First-principles data

Calculations on a neutral Pd vacancy (VPd) in PdIn (space group P4/mmm) (+1% biaxial (001) strain, 32-atom supercell, In-rich conditions) with PBE yield a defect formation energy of -0.1 eV.
Calculations on a (11-20) film of Bi (about 12 Å thick, with Sn for the outermost Bi) with PBE yield a work function of 4.0 eV.
Calculations on Sc4Co7Ge6 (space group Im-3m) with r2SCAN yield a density of states within about 0.4 eV of the Fermi level of 0.545 states/eV per atom.
Calculations on a (100)-oriented film of CsHF2 (thickness: approx. 9 Å, indexing: ordered cell, substitution: Br for outermost F) with revTPSS yield an ionization energy of 6.4 eV.
Calculations on an Al substitutional on Mn (AlMn) in H4MnO2Cl2 (space group C2/m) (sublattice concentration 1/4) with r2SCAN (remark: not the ground state) yield a net spin moment of the cell of 14 μB and a largest spin moment on one atom of 3.929 μB.
With r2SCAN+rVV10, we obtain for a sheet of WMoS3Te (space group Pm) (2 layers) a calculated band gap of 0.7 eV.
Calculations on a (001)-oriented film of Pt2GeSi (thickness: approx. 7 Å, indexing: ordered cell, substitution: V for outermost Ge) with PBEsol yield a mean distance to the nearest neighbour of 2.406 Å, a height between the outermost atoms of 5.474 Å and a distance from a replaced site to the nearest atom of the rest of the film of 2.588 Å.
Calculations on the (110) surface of cubic BAs (space group F-43m) (8.5 Å film) with SevenNet-l3i5 (machine-learned potential) yield a surface energy of 1.0 J/m2.
Calculations on the (110) ZnTe surface (6.4 Å thick) with PBEsol yield an ionization energy of 5.2 eV. In experiments on it, the ionisation energy is 5.75 eV ((110) face).
With PBE, we obtain for Si a calculated band gap of 0.6 eV. Experiment gives it a band gap of 1.17 eV (diamond cubic, 0 K, literature experimental gap versus temperature).
Calculations on GaS (space group P63mc) with PBE+D3 yield a calculated widest gap near the Fermi level of 1.549 eV and a calculated gap between filled and empty levels of 1.549 eV. Measurements on GaS (phase not stated) find a band gap of 2.5 eV (indirect, bulk).
Calculations on rhombohedral Al4C3 with PBE+D3(BJ) (remark: doubtful: it includes the strain energy of another functional's geometry) yield an energy of formation of -0.1 eV/atom. As measured, Al4C3 (R-3m) has a formation enthalpy of -209.2 kJ/mol (hexagonal, 298 K).
Calculations on V2H (space group I41/amd) with PBEsol yield a density of states within about 0.4 eV of the Fermi level of 0.680 states/eV per atom.
Calculations on the (001) Cd3SSe2 surface (space group Immm) (5.9 Å thick) with r2SCAN yield a mean distance to the nearest neighbour of 2.736 Å, a distance between the film's outermost nuclei of 3.999 Å and a shortest distance between two atoms of 2.658 Å.
Calculations on the (11-20) Ge3Si surface (space group R3m) (H-capped slab of thickness 11.8 Å) with PBEsol+D3(BJ)-ATM yield an ionization energy of 4.3 eV.
With r2SCAN+SOC, we obtain for the (001) Hf2TiCN2 surface (space group I4/mmm) (20.6 Å thick) a surface energy of 1.2 J/m2.
Calculations on a free-standing 2D crystal of Sn2SSe with PBEsol (remark: doubtful) yield an ionization energy of 4.4 eV.
Calculations on NaBiAsBr (space group R3m) with SevenNet-0+D3(BJ) (machine-learned potential) (remark: without LO-TO splitting) yield a top optical phonon of 164 cm-1.
With PBE, we obtain for RuZnB4 (space group Pmm2) a density of states within about 0.2 eV of the Fermi level of 0.385 states/eV per atom, a shear modulus (Hill average) of 109.9 GPa and a Young's modulus (Hill average) of 280.9 GPa.
With PBE, we obtain for the (010) surface of WMoSi4 (space group P21/m) (6.8 Å film) a density of states within about 0.2 eV of the Fermi level of 0.595 states/eV per atom.
With HSE06@PBE, we obtain for LaYO3 (space group P21/m) a calculated widest gap near the Fermi level of 5.887 eV and a calculated gap between filled and empty levels of 5.887 eV.
With PBEsol, we obtain for MgZn2CdO4 (space group Pm) a longitudinal speed of sound in a polycrystal of 5.599 km/s, a transverse speed of sound in a polycrystal of 2.434 km/s and an elastic Debye temperature of 349.2 K.
With PBE, we obtain for the (010) double perovskite MgLa2TiO6 surface (11.3 Å thick) an ionization energy of 5.7 eV.
Calculations on the (11-20) Al2AsP surface (space group P3m1) (7.9 Å thick) with HSE06@PBE yield a calculated smallest direct gap of 2.522 eV.
With PET-OMAD-S (machine-learned potential), we obtain for Cd4Hg4TeS3Se4 (space group R3m) a bulk modulus of 51 GPa.
Calculations on the (10-10) surface of NbReSi (space group P-62m) (17.8 Å film) with MACE-MPA-0 (machine-learned potential) yield a surface energy of 2.6 J/m2.
With mBJ, we obtain for an I substitutional on Te (ITe) (next to 3 Cd and 1 Mg) in CdMgTe2 (space group P3m1) ((0001)-oriented, in-plane biaxial strain of +1.6%, 1 of 18 sites doped) a calculated widest gap near the Fermi level of 2.228 eV and a calculated gap between filled and empty levels of 0.000 eV.
Calculations on the (11-20) hcp Re surface (9.7 Å thick) with PBE yield a work function of 4.4 eV. As measured, it has a work function of 5.08 eV (single crystal, (11-20) face, clean surface, field emission).
Calculations on the (101) TlGaTe2 surface (space group I4/mcm) (7.9 Å thick) with PBEsol yield a mean distance to the nearest neighbour of 2.739 Å, a distance between the film's outermost nuclei of 6.264 Å and a shortest distance between two atoms of 2.478 Å.
Calculations on a S substitutional on Cl (SCl) in a sheet of CdCl2 (sublattice concentration 1/24) with r2SCAN yield a net spin moment of the cell of 1 μB and a largest spin moment on one atom of 0.502 μB.
With PBE, we obtain for Li2Mn3NbO8 (space group C2/m) a lattice constant a of 10.06 Å, a lattice constant b of 6.144 Å and a lattice constant c of 6.146 Å.
With PET-MAD-S 1.6+D3(BJ) (machine-learned potential), we obtain for a Cl substitutional on S (ClS) (site 3 of 5) in Zn6S5Se (space group P3m1) (sublattice concentration 1/20) a substitution energy of 0.6 eV.